Task: estimate the HSE06 result for the (001) CuCaO₂ surface in No. 63 (t_film = 3.8 Å).
Answer: CBM depth below vacuum 3.8 eV

Task: estimate the HSE06+D3(BJ) result for a sheet of CoMn₂O₆ in No. 12 (1L) (remark: not the ground state).
Answer: net magnetic moment μ 0.8 Bohr magnetons per atom

Task: estimate the PBEsol result for AlZnPd₂Sr in No. 119.
Answer: ΔHf -0.6 eV/atom

Q: What does HSE06 give for the (110) Al₅CuIr₄ surface in No. 123 (t_film = 6.3 Å) (remark: doubtful: it includes the strain energy of another functional's geometry)?
A: The surface energy γ is 2.1 J m-2.

Task: estimate the PET-MAD-S 1.6 (machine-learned potential) result for a neutral niobium-on-tantalum antisite in ordered Ta₀.₅Nb₀.₅Mo₃ in No. 123 (32-atom host supercell, chemical potentials taken from the elemental phases).
Answer: E_form 0.2 eV

Task: estimate the r2SCAN result for a neutral Se vacancy (site 1 of 2) in Zn8S5Se2Te in P3m1 (48-atom cell, from the pure elements).
Answer: E_form 3.8 eV

Q: What does MACE-MPA-0 (machine-learned potential) give for indium at the palladium position in Pd₂B in No. 58 (substitution level 1/16) (remark: doubtful: it relaxed to a cell whose proportions differ from the given one's by over 8%)?
A: The substitutional energy is 1.5 eV.

Q: What does WC give for a neutral vacancy on the oxygen sublattice (site 8 of 8) in Zn₅CdMg₂O₈ in No. 160 (48-atom host supercell, chemical potentials taken from the elemental phases) (remark: doubtful: it includes the strain energy of another functional's geometry)?
A: The E_form is 2.2 eV.

Task: estimate the r2SCAN result for Mo₂Ta₃ in No. 166.
Answer: lattice parameter along the a axis 4.529 Å and unit-cell parameter c 14.29 Å

Task: estimate the LDA result for the (100) TiZrGe₂O₈ surface in No. 35 (t_film = 9.6 Å).
Answer: CBM depth below vacuum 6.5 eV

Task: estimate the HISS result for a neutral zinc self-interstitial in Sn₂Al₃ZnCa₃ in No. 157 (27-atom host supercell).
Answer: electronic DOS in a window of about ±0.4 eV centered on the Fermi energy 0.277 states/eV per atom

Q: What does r2SCAN give for a neutral vacancy on the oxygen sublattice (site 4 of 4) in Ti₂WNbO₈ in No. 35 (24-atom host supercell)?
A: The electronic DOS in a window of about ±0.4 eV centered on the Fermi energy is 0.382 states/eV per atom.

Task: estimate the r2SCAN result for WHfO₄ in No. 12.
Answer: theoretical VBM–CBM gap 0.0 eV

Q: What does r2SCAN give for a neutral vacancy on the gold sublattice (9-fold site) in Au₃BaSi in No. 107 (25-atom host supercell)?
A: The largest host-atom relaxation distance is 0.394 Å.

Task: estimate the PBEsol result for the (110) SnSe surface in No. 139 (t_film = 6.0 Å).
Answer: theoretical lowest direct band-gap energy E_dir 0.388 eV
Experimentally, bulk SnSe (orthorhombic (GeS-type, Pnma)) has a smallest direct gap of 1.07 eV (single crystal, 20 K, photoreflectance).

Task: estimate the LAK result for the (001) BiCa₂Na₃O₆ surface in No. 70 (t_film = 10.0 Å).
Answer: E_vac − E_VBM 4.5 eV

Task: estimate the r2SCAN result for Cu₂Au in No. 194.
Answer: lattice parameter along the a axis 4.887 Å and unit-cell parameter c 7.793 Å

Task: estimate the LDA result for the (110) Bi₂Ba₅O₂ surface in No. 12 (t_film = 10.3 Å).
Answer: E_vac − E_VBM 3.4 eV

Task: estimate the rev-vdW-DF2 result for HfSrO₃ in No. 63.
Answer: theoretical largest energy gap near the Fermi level 4.003 eV and theoretical highest occupied to lowest unoccupied eigenvalue gap 4.003 eV
Experiment gives HfSrO3 (cubic perovskite, Pm-3m) a band gap of 6.1 eV.

Q: What does LDA give for the (101̄0) WNiP₂ surface in No. 194 (t_film = 8.6 Å) (remark: doubtful: it includes the strain energy of another functional's geometry)?
A: The surface energy γ is 2.3 J m-2.

Task: estimate the r2SCAN result for Sn₅InNi₁₀ in No. 71.
Answer: V/N 14 A^3/atom

Task: estimate the HSE06 result for the (101) RuCr₂V₃ surface in No. 123 (t_film = 5.5 Å).
Answer: theoretical VBM–CBM gap 0.0 eV

Q: What does HSE06 give for a neutral vacancy on the germanium sublattice in Ir₂Ti₃Ge₃ in No. 189 (24-atom host supercell) (remark: doubtful: the average over energy may be far from the value at the Fermi level itself, and can even change the other way)?
A: The electronic DOS in a window of about ±0.4 eV centered on the Fermi energy is 0.486 states/eV per atom.

Q: What does r2SCAN give for SnRu₂Mn in No. 225 (remark: not the ground state)?
A: The ΔHf is -0.2 eV/atom.